Computed values

* BiOI (space group I4/mmm): r²SCAN+rVV10 volume 27.2 Å³ per atom [measured: BiOI (P4/nmm): volume = 24.34 Å³/atom (295 K, diffraction)]
* YbF2 (space group Fm-3m): PBE volume 15.0 Å³ per atom
* NaHSe (space group P2_1/m, monoclinic): r2SCAN volume 19.3 Å³ per atom
* K3CrSe4 (space group Fmm2): r2SCAN volume 31.0 Å³ per atom
* KTaF6 (space group R-3, rhombohedral): PBE0 volume 16.7 Å³ per atom
* VMn2As (space group Fm-3m, cubic): PBE volume 11.7 Å³ per atom
* YPdSi (space group Pnma, orthorhombic): r2SCAN volume 18.8 Å³ per atom
* KBr2 (space group I4/mmm): r²SCAN+rVV10 volume 35.0 Å³ per atom